- Pt4SeS5Te2 [P1, #1]: LDA density of electronic states g(E) within roughly 0.4 eV on either side of the Fermi level 0.259 states/eV per atom
- Pb5S6 [C2/m, #12]: mTASK density of electronic states g(E) within roughly 0.4 eV on either side of the Fermi level 0.412 states/eV per atom
- La3Y3P2As4 [C2, #5], under uniaxial strain of +3% in the [010] direction: HSE06 density of electronic states g(E) within roughly 0.4 eV on either side of the Fermi level 0.059 states/eV per atom
- Hf3Ta2WN6 [P3m1, #156], under uniaxial strain of -1.5% in the [11-20] direction: PBEsol density of electronic states g(E) within roughly 0.4 eV on either side of the Fermi level 0.313 states/eV per atom, strain energy per atom 3.566 meV per atom, uniaxial normal stress (compression negative) -7.357 GPa
- IrCoNi2Si8 [R-3m, #166], at 6 GPa: optB88-vdW density of electronic states g(E) within roughly 0.4 eV on either side of the Fermi level 0.201 states/eV per atom
- AlGa3Sn4Te4 [Pm, #6]: LDA density of electronic states g(E) within roughly 0.4 eV on either side of the Fermi level 0.126 states/eV per atom
- NiPt [P2/m], +3% uniaxial strain along [001], other dimensions held: HSE06 density of electronic states g(E) within roughly 0.4 eV on either side of the Fermi level 0.349 states/eV per atom, spin polarisation near the Fermi level -23.26 %, max. atomic spin moment ms 1.315 μ_B [experiment: unstrained Ni0.5Pt0.5 (alloy, Fm-3m): ordered moment 0.28 μB (for Ni, magnetic diffuse neutron scattering)]
- Sc4Ni6SiGe [P-3m1]: HSE06 density of electronic states g(E) within roughly 0.4 eV on either side of the Fermi level 0.343 states/eV per atom
- Ni10SnSiSe4 [Cmmm, #65]: N12 density of electronic states g(E) within roughly 0.4 eV on either side of the Fermi level 0.597 states/eV per atom
- TaW3S7Te [P3m1]: r2SCAN+D3(BJ) density of electronic states g(E) within roughly 0.4 eV on either side of the Fermi level 0.201 states/eV per atom, Voigt–Reuss–Hill shear modulus 38.76 GPa, isotropic Young's modulus in the Voigt–Reuss–Hill (VRH) scheme 95.29 GPa, elastic tensor component C11 227.7 GPa, elastic tensor component C12 55.85 GPa, elastic tensor component C13 9.82 GPa
- TiRuPtZn [I-4m2, #119], keeping the TiCoPtZn lattice: OFR2 density of electronic states g(E) within roughly 0.4 eV on either side of the Fermi level 0.179 states/eV per atom
- SnV2S6 [C2/m, #12], (010)-layered antiferromagnetic order: LDA (remark: doubtful: the result may owe much to the strain of another method's geometry) density of electronic states g(E) within roughly 0.4 eV on either side of the Fermi level 0.623 states/eV per atom
- Sc4CSeS2 [P-1, #2], +2.4% biaxial strain parallel to (001), zero out-of-plane strain: PBEsol density of electronic states g(E) within roughly 0.4 eV on either side of the Fermi level 0.347 states/eV per atom, strain energy per atom 15.08 meV per atom, mean in-plane stress σ∥ (positive = tensile) 5.750 GPa
- Sc4SbS2 [Cmcm, #63], -4.5% (001) biaxial strain: PBEsol density of electronic states g(E) within roughly 0.4 eV on either side of the Fermi level 0.573 states/eV per atom, strain energy per atom 36.82 meV per atom, mean in-plane stress σ∥ (positive = tensile) -6.775 GPa
- SrLaAgZn [Cm]: PBEsol density of electronic states g(E) within roughly 0.4 eV on either side of the Fermi level 0.941 states/eV per atom, ΔE vs. Amm2 order -3.311 meV per atom
- Pb2Hg2SnSe5 [R3m, #160]: PBEsol density of electronic states g(E) within roughly 0.4 eV on either side of the Fermi level 0.238 states/eV per atom
- Pt5S3Se6Te [P3m1, #156], +2.25% biaxial strain parallel to (0001), zero out-of-plane strain: rev-vdW-DF2 density of electronic states g(E) within roughly 0.4 eV on either side of the Fermi level 0.302 states/eV per atom, strain energy per atom 14.13 meV per atom, mean in-plane stress σ∥ (positive = tensile) 4.842 GPa
- CoNiV4Se8 [P-1, #2]: MS-B86bl density of electronic states g(E) within roughly 0.4 eV on either side of the Fermi level 0.681 states/eV per atom
- Pd5AuAgIn5 [Cm, #8], +1% (100) biaxial strain: PBEsol density of electronic states g(E) within roughly 0.4 eV on either side of the Fermi level 0.390 states/eV per atom, strain energy per atom 2.167 meV per atom, mean in-plane stress σ∥ (positive = tensile) 1.797 GPa
- Sr3Cr2C8 [R-3m, #166]: HLE17 (remark: doubtful: the average over energy may be far from the value at the Fermi level itself, and can even change the other way) density of electronic states g(E) within roughly 0.4 eV on either side of the Fermi level 0.576 states/eV per atom
- Au3Ag4Cu2Sn3 [P3m1, #156]: PBEsol density of electronic states g(E) within roughly 0.4 eV on either side of the Fermi level 0.342 states/eV per atom
- MgScCuZn [P4/nmm, #129]: r2SCAN density of electronic states g(E) within roughly 0.4 eV on either side of the Fermi level 0.424 states/eV per atom
- MnFe2Pd2Ni7 [Pmm2, #25], +3% (001) biaxial strain: vdW-DF density of electronic states g(E) within roughly 0.4 eV on either side of the Fermi level 0.833 states/eV per atom, spin polarisation near the Fermi level -47.91 %, max. atomic spin moment ms 3.503 μ_B
- CuAu-I-type PtMn, +2% (100) biaxial strain: r2SCAN (remark: doubtful: the run may have ended in a false, metastable or unconverged electronic or spin state) density of electronic states g(E) within roughly 0.4 eV on either side of the Fermi level 0.349 states/eV per atom